First-principles data

Ti<sub>8</sub>CoZn<sub>3</sub> (#123) (+3% shear strain between [110] and [001]) was studied in DFT (r2SCAN), where its net magnetic moment equals 0.04 μB/atom.

Within DFT-PBEsol, NaPuCO5 (P63/mmc) (+3.6% biaxial strain in the (11-20) plane, other dimensions held) is found to have a net magnetic moment of 0.38 μB/atom.

Within DFT (r2SCAN), Co2Pd3Fe (Pmm2) is found to have a net magnetic moment of 1.34 μB/atom.

Ni<sub>5</sub>LiP (#123) was studied in r2SCAN-L, where its net magnetic moment equals 0.13 μB/atom.

VTiMoS6 (P3m1) was studied in r2SCAN+rVV10, where its net magnetic moment equals 0.11 μB/atom.

Within GAM, Sc<sub>2</sub>MnCuCd<sub>4</sub> (#38) is found to have a net magnetic moment of 0.42 μB/atom.

CrWMn<sub>2</sub>Rh<sub>12</sub> (#139) was studied in DFT (r2SCAN), where its net magnetic moment equals 0.55 μB/atom.

Within DFT (r2SCAN), orthorhombic perovskite CaVO<sub>3</sub> is found to have a net magnetic moment of 0.20 μB/atom.

Within hybrid DFT (HSE06), Mn<sub>2</sub>Au<sub>4</sub>Pd<sub>3</sub> (#12) (on the lattice of Mn2Au4Cu3) is found to have a net magnetic moment of 1.03 μB/atom.

Within DFT-PBEsol, Co<sub>3</sub>Pt (#187) is found to have a net magnetic moment of 1.33 μB/atom.

TiMnAs (P-62m) was studied in DFT-PBEsol, where its net magnetic moment equals 0.11 μB/atom.

HfPdFeGa (#119) was studied in MGGAC, where its net magnetic moment equals 0.00 μB/atom.

Cu<sub>2</sub>MnSnS<sub>4</sub> (#39) (on the lattice of Cu2HgSnS4) was studied in DFT (r2SCAN), where its net magnetic moment equals 0.60 μB/atom. As measured, unstrained Cu2MnSnS4 (I-42m) has a saturation moment per atom of 0.5875 μB (in a saturating field, 1.4 K, vibrating-sample magnetometry).

MnFeCo6 (Pmmm) was studied in BEEF-vdW, where its net magnetic moment equals 1.47 μB/atom.

Within DFT (r2SCAN), Ba<sub>2</sub>SrRuO<sub>6</sub> (#87) is found to have a net magnetic moment of 0.20 μB/atom.

MgPt4Ni2Pd2 (Imm2) was studied in TM, where its net magnetic moment equals 0.27 μB/atom.